Calculated properties

As measured, Ag2O3 (Fdd2) has a volume of 12.36 Å³/atom (diffraction). When orthorhombic Ag2O3 (disilver trioxide) in #43 is calculated with HSE06, the cell volume per atom is 12.7 A^3/atom.
Measurements on Mg0.5Zn0.5O (alloy) find a band gap of 4.5 eV (film, metastable solid solution). We ran revPBE0 on MgZnO2 in Cmmm (+0.5% biaxial strain in the (001) plane) and found that its computed band gap Eg is 4.54 eV.
We ran r2SCAN on ZnAg3 in Pmmm (on the lattice of MgAg3) and found that its nearest-neighbor distance averaged over all atoms is 2.856 Å and its mean distance between the zinc site and the 12 closest atoms is 2.909 Å.
We ran SCAN+rVV10 on triclinic In2Ga3AlP2As4 in #1 and found that its mixing enthalpy with respect to R3 Ga5AlP2As4 and R3 In5AlP2As4 is 11.90 meV per atom.
We ran HSE12s on rhombohedral LaPt2Al in #166 (remark: without LO-TO splitting) and found that its highest phonon wavenumber at q = 0 (without LO–TO splitting) is 305 cm^-1.
We ran r2SCAN on tetragonal Ba2V2Se2OF2 in #139 (uniaxially strained by -1.5% along [100]) (remark: not the ground state) and found that its minimum optical phonon frequency ω_min at the Γ point (imaginary modes negative) is 70.35 cm^-1.
When trigonal MoTiSi3C5 in #156 is calculated with PET-OMat-S (machine-learned potential), the VRH shear modulus G is 82.11 GPa, the aggregate Young's modulus Y (VRH) is 214.8 GPa, the stiffness matrix element C11 is 320.7 GPa, the stiffness matrix element C12 is 99.08 GPa, the stiffness matrix element C13 is 116.7 GPa and the stiffness matrix element C33 is 376.6 GPa.
We ran r2SCAN on trigonal ordered Rb0.5K1.5NaP in #156 and found that its E_f is -0.39 eV per atom.
When CsKPdGe2 in P-6m2 is calculated with TM (remark: doubtful), the hole conductivity effective mass (directional harmonic mean) is 0.466 m₀.
We ran PBEsol on orthorhombic RbHg2InSe4 in #23 and found that its electron effective mass m* is 0.26 m₀.
We ran r2SCAN on K3Ta2BiO9 in P-3m1 and found that its cell volume per atom is 13.2 A^3/atom.
We ran PET-MAD-S 1.6 (machine-learned potential) on BaPdTe in P-6m2 and found that its VRH shear modulus G is 26.96 GPa, its aggregate Young's modulus Y (VRH) is 70.06 GPa, its stiffness matrix element C11 is 110.8 GPa, its stiffness matrix element C12 is 55.69 GPa, its stiffness matrix element C13 is 30.79 GPa and its stiffness matrix element C33 is 81.21 GPa.
When Fe3N2 in I4/mmm (+1.5% uniaxial strain along [100]) is calculated with r2SCAN (remark: not the ground state), the total magnetic moment per atom is 0.00 μB/atom.
When tetragonal La2Zn2PSbO2 in #99 (uniaxially strained by -1.5% along [100]) is calculated with GAM, the E_strained − E_unstrained is 2.132 meV per atom and the uniaxial stress (tension positive) is -1.850 GPa.
We ran vdW-DF3-opt2 on trigonal GaB2P3 in #156 (under 16 GPa pressure) and found that its cell volume per atom is 12.8 A^3/atom.
When tetragonal AgMg2AlSe4 in #121 is calculated with PET-OMAD-S (machine-learned potential), the cell volume per atom is 25.1 A^3/atom.
We ran rMS-RPBEl on Ru2ZrN in Cmmm and found that its E_f is -0.12 eV per atom.
We ran PBEsol on tetragonal Pd2FeAu in #123 and found that its volumetric mass density is 13.33 g/cm^3, its nearest-neighbor distance averaged over all atoms is 2.641 Å, its length of lattice vector a is 2.759 Å, its lattice parameter c is 7.619 Å and its mean distance between the iron site and the 12 closest atoms is 2.654 Å.
We ran HSE12s on monoclinic RbFeSe2 in #15 (-0.8% equibiaxial strain in (010)) and found that its computed band gap Eg is 2.37 eV.
When monoclinic ordered Hg0.4Zn0.6S0.6Te0.4 in #8 is calculated with PBEsol, the DOS within ~0.4 eV of EF is 0.043 states/eV per atom.
When monoclinic ordered Sn0.5Si0.5HfO4 in #12 is calculated with PBEsol (remark: doubtful: two programs disagree under PBEsol), the bulk modulus is 222 GPa.
When monoclinic NaICl2 in #15 (+1% equibiaxial strain in (001)) is calculated with r2SCAN, the E_strained − E_unstrained is 0.376 meV per atom and the average in-plane stress (σxx + σyy)/2 (tensile > 0) is 0.192 GPa.
When trigonal Ga6PAs3Sb2 in #156 is calculated with PET-OMat-S (machine-learned potential), the E_f is -0.24 eV per atom.
When hexagonal ordered LiSrP0.5As0.5 in #187 is calculated with PBEsol, the cell volume per atom is 22.3 A^3/atom.